Simulation summary

ordered Cs₀.₅Li₀.₅H (space group No. 123) | r2SCAN meta-GGA | volume: 20 Å³ per atom
Tl₅Se₂Br (space group No. 140) | HSE06+D3 | volume: 29 Å³ per atom
chalcopyrite silver indium ditelluride | r2SCAN meta-GGA | volume: 34 Å³ per atom [lab value: volume = 33.02 Å³/atom (diffraction)]
Cs₂Zr₁₁NbTe₈ (space group No. 65) | r2SCAN meta-GGA | volume: 31 Å³ per atom
CaPb₂O₂Br₂ (space group No. 12) | rev-vdW-DF2 | volume: 24 Å³ per atom
Ca2SmNi2 (space group C2/m) | DFT (PBEsol) | volume: 24 Å³ per atom
RbKCuP (space group Pbcm) | r²SCAN+rVV10 | volume: 27 Å³ per atom
BaAu₂SnS₄ (space group No. 23) | r²SCAN+rVV10 | volume: 26 Å³ per atom